Simulation summary

Crystal	Space group	Case	Theory	Remark	Highest Γ-point phonon frequency [cm-1]	experiment
Ga3PAs2	No. 156	-	DFT (r2SCAN)	without LO-TO splitting	361	-
3R-molybdenum(IV) sulfide	No. 160	at 2 GPa	DFT (LDA)	without LO-TO splitting	472	MoS2 (P63/mmc) at ambient pressure: highest zone-centre phonon 470 cm⁻¹ (300 K, infrared reflectivity)
W2TiSiC4	P3m1	-1% biaxial strain in the (0001) plane	PET-MAD-S 1.6 (machine-learned potential)	without LO-TO splitting	770	-
LaO2	No. 12	-	DFT-PBEsol	without LO-TO splitting	864	-